{"compound": "vacancy-ordered double perovskite PtCs2Cl6", "system": "uniaxially strained by -0.8% along [110]", "method": "HSE06", "calculated band gap [eV]": 3.44, "experimental value": "unstrained PtCs2Cl6 (Fm-3m): optical gap = 2.16 eV (powder)"}
{"compound": "ordered TaMo0.5W0.5Co4", "space_group": "P-4m2, tetragonal", "method": "AM05", "calculated band gap [eV]": 0.00}
{"compound": "ordered Ga0.5Al0.5P0.5As0.5", "space_group": "Pmm2, orthorhombic", "system": "-3% equibiaxial strain in (001), other strain components zero", "method": "GW (G0W0 from r²SCAN)", "calculated band gap [eV]": 1.74}
{"compound": "ordered Sr0.5Ca0.5Ni4Sn2", "space_group": "I422, tetragonal", "system": "+2.4% biaxial strain parallel to (110)", "method": "HSE06", "calculated band gap [eV]": 0.00}
{"compound": "gold copper sulfide (Au3CuS2)", "space_group": "I41/amd, tetragonal", "method": "HSE12s", "calculated band gap [eV]": 1.10}
{"compound": "CaB2Se4", "space_group": "I4/m", "system": "on the lattice of CaB2S4", "method": "rVV10", "calculated band gap [eV]": 1.62}
{"compound": "PbHfO3", "space_group": "R3c", "method": "HSE06", "calculated band gap [eV]": 4.07, "experimental value": "PbHfO3 (perovskite, Pbam): band gap = 3.4 eV (optical measurement)"}
{"compound": "tetrataenite (FeNi)", "method": "PBEsol+DMFT", "remark": "not the ground state", "calculated band gap [eV]": 0.00}
{"compound": "Ti4TaAl5", "space_group": "P4/mmm", "method": "WC", "calculated band gap [eV]": 0.00}
{"compound": "manganese mercury gallium carbide (Mn4HgGaC2)", "space_group": "P-6m2, hexagonal", "system": "antiferromagnetic order between adjacent (11-20) planes", "method": "PBEsol", "calculated band gap [eV]": 0.00}
{"compound": "lanthanum copper aluminum germanide (La2Cu3Al4Ge)", "space_group": "P-4m2, tetragonal", "system": "at the lattice parameters of La2Au3Al4Ge", "method": "HSE06", "calculated band gap [eV]": 0.00}
{"compound": "hafnium tantalum tungsten carbide (HfTaW2C4)", "space_group": "C2/m, monoclinic", "system": "+0.8% biaxial strain parallel to (001)", "method": "r²SCAN", "calculated band gap [eV]": 0.00}
{"compound": "ZrMoSi2C4", "space_group": "P3m1", "system": "P3m1 order with 20% unlike pairs", "method": "AM05", "calculated band gap [eV]": 0.00}
{"compound": "TiNiZn5 intermetallic", "space_group": "P4/mmm, tetragonal", "system": "+2.4% equibiaxial strain in (001), other strain components zero", "method": "PBEsol", "calculated band gap [eV]": 0.00}
{"compound": "Ba3C", "space_group": "Cmme", "method": "HSEsol+SOC", "calculated band gap [eV]": 0.00}
{"compound": "cesium tin lead selenide (Cs2SnPbSe6)", "space_group": "P1, triclinic", "system": "+2% biaxial strain parallel to (001)", "method": "LDA", "calculated band gap [eV]": 0.34}